First-principles data

Crystal  Symmetry  System  Functional  Remark  Result  lab value
Ce6MgN8  Fm-3m  -  r2SCAN meta-GGA  -  magnetic moment 0.00 μ_B/atom  -
CrZr2V2O12  Pbcn  -  HSE06 hybrid DFT  -  theoretical minimum vertical gap between the valence and conduction bands 3.56 eV  -
NaAcS2  R-3m  -  r2SCAN meta-GGA  -  magnetic moment 0.00 μ_B/atom  -
MgNi4O8  R-3m  -  r2SCAN+U+rVV10  -  ΔE_f -1.17 eV atom⁻¹  -
Hg3Zn3Se4S2  C2  -  r2SCAN+rVV10  -  density 6.86 g/cm^3; formation energy with respect to competing phases 42 meV atom⁻¹; cohesive energy per atom 2.57 eV atom⁻¹  -
RhAl2  Fm-3m  -  r2SCAN meta-GGA  -  V/N 16.5 Å^3/atom  -
double perovskite Ba2MgMoO6  -  -  HSE06 hybrid DFT  -  theoretical band gap 3.45 eV  band gap = 2.7 eV (powder, diffuse reflectance)
(11-22)-oriented Zr5Sb3N surface  P63/mcm  slab: large  BEEF-vdW, on RPBE's structures  -  E_ads(H) from BEEF-vdW -0.89 eV  -
(103)-oriented CaFe2Si2 surface  I4/mmm  -  r2SCAN meta-GGA  -  surface energy 1.33 J/m²  -
NaWO3  Cmcm  -  r2SCAN meta-GGA  -  magnetic moment 0.00 μ_B/atom  -
Sr3Mg2As2Te2  R-3m  -  r2SCAN+rVV10  -  magnetic moment 0.00 μ_B/atom  -
(106)-oriented Ir6BeZnGa4 surface  P4mm  -  r2SCAN meta-GGA  -  surface energy 1.86 J/m²  -
BeSnF4  Pnma  -  r2SCAN+rVV10  -  ΔE_f -2.98 eV atom⁻¹  -
LiIn2GaAs2Te2  P-4m2  -  r2SCAN+rVV10  -  incompressibility 42 GPa  -
CrRu3  P63/mmc  (10-12) surface  r2SCAN meta-GGA  -  vacuum work function 4.26 eV  -
NaCu5S3  Cmcm  -  r2SCAN meta-GGA  -  density 4.82 g/cm^3; cohesive energy per atom 3.68 eV atom⁻¹  -
(010)-oriented TiTaMo4 surface  Cmmm  -  r2SCAN meta-GGA  -  surface energy 3.21 J/m²  -
AgBiO3  Pnn2  -  HSE06 hybrid DFT  -  theoretical band gap 0.61 eV  AgBiO3 (R-3): optical gap = 0.8 eV (diffuse reflectance)
(001)-oriented Rb3Sc7Zr3S15 surface  Cm  -  r2SCAN meta-GGA  -  surface energy 0.34 J/m²  -
Li4MgCdAs2Te  P3m1  -  r2SCAN+rVV10  -  shear modulus of elasticity 29 GPa; Young's modulus of elasticity 70 GPa  -
Tb5NiBi2  Pnma  -  r2SCAN meta-GGA  4f moments left out  magnetic moment 0.13 μ_B/atom  -
(100)-oriented BaGa4O7 surface  C2/c  -  r2SCAN meta-GGA  -  surface energy 1.10 J/m²  -
ordered Mg0.8Cd0.2S  C2/m  chlorine replacing sulfur (Cl_{S})  a hydrogen-like model (on r2SCAN+rVV10's band mass)  a hydrogen-like estimate  HSE06 chlorine donor ionization energy 0.02 eV; HSE06 energy separation between the deepest defect level and the nearest band edge 0.02 eV  -
MgHfN2  R-3m  -  HSE06 hybrid DFT  -  theoretical band gap 2.18 eV  -
Cu24Al7As  Pm-3m  -  r2SCAN meta-GGA  -  incompressibility 149 GPa  -
pyrochlore Gd2Hf2O7  -  -  r2SCAN meta-GGA  without LO-TO splitting  maximum zone-center phonon frequency (no LO-TO splitting) 791 cm⁻¹  highest zone-centre phonon = 767 cm⁻¹ (powder, Raman)
(111)-oriented BeBCN3 surface  C2221  -  r2SCAN meta-GGA  may be polar  surface energy 2.84 J/m²  -
CoAl  P213  NM calculation  r2SCAN meta-GGA  -  density 6.07 g/cm^3; cohesive energy per atom 4.48 eV atom⁻¹  CoAl (cubic, Pm-3m): density = 6.04 g/cm³ (theoretical density)
α-LaC2  -  -  r2SCAN+rVV10  -  incompressibility 100 GPa  bulk modulus = 76.3 GPa (tetragonal CaC2-type, 300 K, synchrotron powder XRD in diamond anvil cell)
HfSi3S8  P21  -  r2SCAN+rVV10  -  ΔE_f -0.99 eV atom⁻¹  -
Ga4Hf3O12  C2/m  -  r2SCAN meta-GGA  -  magnetic moment 0.00 μ_B/atom  -
Mn2Rh4GaBi2  Cmcm  -  r2SCAN meta-GGA  -  V/N 19.6 Å^3/atom  -